Simulation summary

We ran rev-vdW-DF2 on ZrTiMoSi6 [P2, #3] and found that its calculated band gap Eg is 0.00 eV.
We ran vdW-DF2 on rutile HfO2 [P42/mnm] and found that its calculated band gap Eg is 3.61 eV. In experiments on HfO2 (monoclinic, P21/c), the band gap is 5.54 eV (single crystal, optical measurement quoted from earlier work).
When FeNi [Pm-3m, #221] (in the FePd lattice) is calculated with SCAN, the net spin moment is 2.05 μ_B/atom. As measured, unstrained Fe0.5Ni0.5 (alloy, Fm-3m) has a saturation moment per atom of 1.56 μB (single crystal, 300 K, disordered, volume magnetization).
When KSbF6 [P42/mcm] (at 2.5 GPa) is calculated with HSE06@PBE, the calculated band gap Eg is 7.60 eV.
When ordered Sn0.2Si0.8 [C2/m, #12] is calculated with GGA-PBEsol, the mean atomic volume is 22.5 Å³/atom.
We ran r²SCAN on LiBiI4 [Imma] (+1% biaxial strain in the (001) plane, other dimensions held) and found that its average electron effective mass is 0.41 m_0.
We ran r²SCAN on Fe2Co3Pt3 [P-4m2, #115] and found that its net spin moment is 1.61 μ_B/atom.
When SnP [P63/mmc] (started as wurtzite) is calculated with GGA-PBE, the avg. Fermi velocity vF is 6.293 10⁵ m/s.
We ran r2SCAN+rVV10 on Bi2InSbTe6 [R3m] (remark: doubtful: it includes the strain energy of another functional's geometry) and found that its formation energy is -0.25 eV per atom.
We ran revPBE+D3(BJ) on thortveitite-type indium digermanate [C2/m, #12] (under 5 GPa pressure) and found that its mean atomic volume is 12.8 Å³/atom. Measurements on In2Ge2O7 (C2/m) at ambient pressure find a volume of 12.73 Å³/atom (300 K, diffraction).
We ran PET-OMat-S (machine-learned potential) on MnGeS2 [C2/m, #12] and found that its mean atomic volume is 18.6 Å³/atom.
When CuAsBr2I2 [P2/m] (at 1.5 GPa) is calculated with LDA+U, the mean atomic volume is 25.5 Å³/atom.
When gray selenium (Se) is calculated with DFT-LDA, the bulk modulus K is 39 GPa. Experiment gives it a bulk modulus of 8.3 GPa (298 K).
When PbAl2HfO6 [R32, #155] is calculated with GGA-PBE, the mass per unit volume is 8.250 g/cc, the nearest-neighbor distance averaged over all atoms is 1.992 Å, the length of lattice vector a is 5.350 Å, the lattice parameter c is 13.05 Å and the average of the 3 shortest interatomic distances from the Pb site is 2.410 Å.
When rock-salt niobium(IV) carbide [Fm-3m, #225] is calculated with vdW-DF-cx, the mean atomic volume is 11.1 Å³/atom. Experiment gives it a volume of 11.16 Å³/atom (diffraction).
When theophrastite (H2NiO2) (under 0.5 GPa pressure) is calculated with r2SCAN+rVV10, the highest spin moment of any atom is 1.686 μ_B. Measurements on H2NiO2 (beta, brucite type, P-3m1) at ambient pressure find an ordered moment of 2 μB (powder, for Ni, neutron diffraction).